Simulation summary

intermetallic FePtNi (100) (space group Imm2), 6.7 Å film by DFT (PBE) → avg. NN distance rNN 2.500 angstrom, distance between the top and bottom atomic planes of the slab 5.277 angstrom, shortest nearest-neighbor distance 2.437 angstrom
Pd5GaAs (space group P4/mmm) by DFT (PBE) → mean density of states in a window of roughly ±0.4 eV centred on EF 0.187 states/eV per atom
ordered Si₀.₅Ge₀.₄Sn₀.₁ (space group R3m) by GFN1-xTB (tight binding) → bulk modulus 74 GPa
Si₃C₅ (space group Cm), sheet, 2 layers by rev-vdW-DF2 (remark: doubtful) → E_vac − E_VBM 5.05 eV
Bi₃Sb₃Se₄Te₅ (space group Cm) by MACE-MPA-0+D3(BJ) (machine-learned potential) → formation energy per atom -0.29 eV/atom
silver tantalum oxide (AgTaO₃) (space group R-3c) by r2SCANh → computed largest gap near EF 2.932 eV, computed electronic gap between occupied and empty levels 2.932 eV
cubic BaSnO3 (space group Pm-3m) by DFT (PBE) → V/N 14.7 Å³ per atom; vs observed: volume = 13.87 Å³/atom (diffraction)
rutile IrO₂ by rSCAN → mean density of states in a window of roughly ±0.4 eV centred on EF 0.478 states/eV per atom
L10 TiGa (space group P4/mmm), neutral Ti on the Ga site, 32-atom cell by DFT (PBEsol) → mean density of states in a window of roughly ±0.4 eV centred on EF 0.826 states/eV per atom
WC-type TaC (space group P-6m2) by DFT (PBEsol) → a-axis length 3.022 angstrom, unit-cell parameter c 2.860 angstrom, D_calc 14.17 g cm⁻³, avg. NN distance rNN 2.256 angstrom, mean C–neighbor distance (6 nearest neighbors) 2.256 angstrom; vs observed: TaC (face-centred cubic, Fm-3m): density = 14.3 g/cm³
Ta4NbN5 (space group P-6m2), Mo substituting for Nb, 1 in 4 by DFT (r2SCAN) → mean density of states in a window of roughly ±0.4 eV centred on EF 0.065 states/eV per atom
intermetallic Fe₃Co₂Ni₇ (space group Pmm2), Ni-site Pt (site 4 of 7), 14.3% Pt by WC → mean density of states in a window of roughly ±0.4 eV centred on EF 0.815 states/eV per atom, spin polarisation of the electronic states near the Fermi level -45.60 %, total magnetization of the cell 15.73 μ_B, highest spin magnetic moment among all atomic sites 2.904 μ_B